First-principles data

We ran r²SCAN on antifluorite Mg2Ge and found that its VRH shear modulus G is 50.15 GPa, its isotropic Young's modulus in the Voigt–Reuss–Hill (VRH) scheme is 116.2 GPa, its second-order elastic constant C11 is 125.3 GPa, its second-order elastic constant C12 is 22.29 GPa and its second-order elastic constant C44 is 49.28 GPa. Experiment gives it a shear modulus of 46.9 GPa (single crystal, isotropic average of measured single-crystal elastic constants), a C11 of 118 GPa (single crystal, 298 K, adiabatic), a C12 of 23 GPa and a C44 of 46.5 GPa.
We ran r²SCAN on orthorhombic In3RbI4 (Cmmm) and found that its VRH shear modulus G is 5.57 GPa, its isotropic Young's modulus in the Voigt–Reuss–Hill (VRH) scheme is 14.83 GPa, its polycrystalline Poisson's ratio ν (Hill average) is 0.332, its polycrystalline longitudinal elastic wave velocity v_l is 2.253 km/s and its isotropic aggregate V_S is 1.130 km/s.
We ran PET-OMat-S (machine-learned potential) on Nb8CuNi3Ag12 (R-3m) and found that its VRH shear modulus G is 40.98 GPa, its isotropic Young's modulus in the Voigt–Reuss–Hill (VRH) scheme is 110.6 GPa, its second-order elastic constant C11 is 174.3 GPa, its second-order elastic constant C12 is 82.41 GPa, its second-order elastic constant C13 is 105.0 GPa and its second-order elastic constant C33 is 169.4 GPa.
When tetragonal MoHf3C4 (I4/mmm) is calculated with PET-MAD-S 1.6 (machine-learned potential), the VRH shear modulus G is 151.0 GPa, the isotropic Young's modulus in the Voigt–Reuss–Hill (VRH) scheme is 376.3 GPa, the second-order elastic constant C11 is 528.4 GPa, the second-order elastic constant C12 is 114.2 GPa, the second-order elastic constant C13 is 98.06 GPa and the second-order elastic constant C33 is 545.9 GPa.